Crystal; Space group; System; Theory; Remark; Highest zone-center phonon [cm-1]; experimental value
Hf2Ge2SeS; P4mm; -; PET-OMAD-S (machine-learned potential); without LO-TO splitting; 255; -
magnesium hafnate; C2/m, monoclinic; -; PBE; without LO-TO splitting; 764; -
CaPbS2; R-3m, rhombohedral; -; SevenNet-0 (machine-learned potential); without LO-TO splitting; 255; -
Ga2AlP2As; P3m1, trigonal; -; GFN1-xTB (tight binding); without LO-TO splitting; 375; -
Rh4Ti3Al; Im-3m, cubic; -; MACE-MPA-0 (machine-learned potential); without LO-TO splitting; 278; -
lonsdaleite germanium; -; under biaxial strain of +3.6% in the (10-10) plane; r²SCAN; without LO-TO splitting; 284; unstrained Ge (4-layer polytype, P63/mmc): highest zone-centre phonon = 299 cm⁻¹ (powder, Raman)
Ba2SnTiO6; Fm-3m, cubic; -; PBE; without LO-TO splitting; 715; -
Sr2TiPbO6; Fm-3m, cubic; at the lattice parameters of Ba2TiPbO6; PBE; without LO-TO splitting; 690; -
CaTaNb2O6; Amm2, orthorhombic; -; MACE-MPA-0 (machine-learned potential); without LO-TO splitting; 702; -
CoMnB2; Amm2, orthorhombic; -; SevenNet-l3i5 (machine-learned potential); without LO-TO splitting; 673; -
ordered Sn0.5Ge0.5Se2; I-4, tetragonal; under biaxial strain of +0.75% in the (001) plane; PBE; without LO-TO splitting; 269; -
ordered Ga0.5Al0.5Sb; R3m, rhombohedral; under biaxial strain of +2% in the (0001) plane; PBEsol; without LO-TO splitting; 312; -